PBEsol gives Ge (P6₃/mmc) a volume of 18 Å³ per atom. When Ge (Fd-3m) is measured, the volume is 22.64 Å³/atom (298 K, diffraction).
r2SCAN gives NbV₂Ge₆ (C222) a volume of 15 Å³ per atom.
PBEsol gives NiCuAl₂ (Imm2) a volume of 13 Å³ per atom.
PBEsol predicts that Sr₃Sc₂O₆ (I4/mmm) has a volume of 15 Å³ per atom.
HSE06 gives RhPdAs (P4/nmm) (+1.6% uniaxial strain along [100]) a volume of 15 Å³ per atom.
PET-OMAD-S (machine-learned potential) gives Cs₃AuGe₄ (Pmmn) (-1.5% uniaxial strain along [010]) a volume of 35 Å³ per atom. Experimentally, unstrained Cs3AuGe4 (Pmmn) has a volume of 35.69 Å³/atom (diffraction).
PET-OMat-S (machine-learned potential) gives V5Cr3 (P4/mmm) (+2% uniaxial strain along [110]) a volume of 13 Å³ per atom.
HSE06 gives Cs₂Rb₂KCuAs₂ (R3̄m) a volume of 37 Å³ per atom.
r2SCAN predicts that Zr₂GeC MAX phase (+2.25% biaxial strain in the (0001) plane) has a volume of 17 Å³ per atom.
PBEsol predicts that In₂GaBNP₃ (P1) has a volume of 17 Å³ per atom.
PBEsol gives Sr₄Zr₃TiO₁₂ (P4/mmm) (at 2 GPa) a volume of 13 Å³ per atom.
PBEsol predicts that orthorhombic CaZrO3 (Pnma) (-1.6% uniaxial strain along [010]) has a volume of 13 Å³ per atom. Experiment gives unstrained CaZrO3 (Pnma) a volume of 12.87 Å³/atom (diffraction).